Calculated properties

formula & symmetry & case & functional & remark & result & experiment \\
\hline
ZrO2 & P42/nmc & (100) surface, 9.0 Å film & revTPSS & doubtful: it includes the strain energy of another functional's geometry & surface energy σ 1.47 J/m2 & ZrO2 (tetragonal, P42/nmc): mean surface energy = 0.9 J/m² (powder, nanostructure, surface enthalpy, nanocrystalline, area from XRD crystallite size, oxide melt solution calorimetry) \\
Hf3CoPd2Ge3 & Amm2 & (010) surface, 5.9 Å film & LDA & - & workfunction 3.68 eV & - \\
CdAlGaTe4 & I-4 & - & PBEsol & - & density 5.420 g/cm^3; mean nearest-neighbor separation 2.658 Å; lattice parameter a 6.100 Å; c 11.85 Å; average distance d$_{avg}$ from Al to the 4 nearest atoms 2.631 Å; average distance d$_{avg}$ from Ga to the 4 nearest atoms 2.645 Å & - \\
MnCuO$_2$ & #2 & - & HSE03 & - & calculated largest eigenvalue gap in the neighborhood of the Fermi level 1.752 eV; calculated energy gap between occupied and unoccupied states 1.752 eV; highest spin magnetic moment among all atomic sites 3.732 Bohr magnetons & ordered moment = 3.05 μB (triclinic, magnetically ordered, powder, for Mn, earlier neutron diffraction) \\
MoWS$_2$Se$_2$ & #8 & 2D form, 2L & SevenNet-l3i5+D3(BJ) (machine-learned potential) & - & cleavage energy E$_{cl}$ 0.57 J/m2 & - \\
Ag$_2$Sr & #74 & - & PBEsol & - & lattice parameter a 4.748 Å; b-axis lattice constant 7.564 Å; c 8.190 Å & a = 4.817, b = 7.71, c = 8.263 Å (diffraction, on the paper's own axes) \\
Mo2S3Se & C2/m & sheet, 1 layer & PBE+D3(BJ) & doubtful & ionization energy 5.96 eV & - \\
Zr$_3$S$_2$Se$_4$ & #146 & Br$_{S}$ (site 2 of 2), substituted fraction x = 1/8 & PBE+D3(BJ) & - & lattice parameter a 6.403 Å; c 18.01 Å; average distance from the dopant site to its 3 nearest neighbors 2.819 Å; relative change in volume per atom 0.472 % & - \\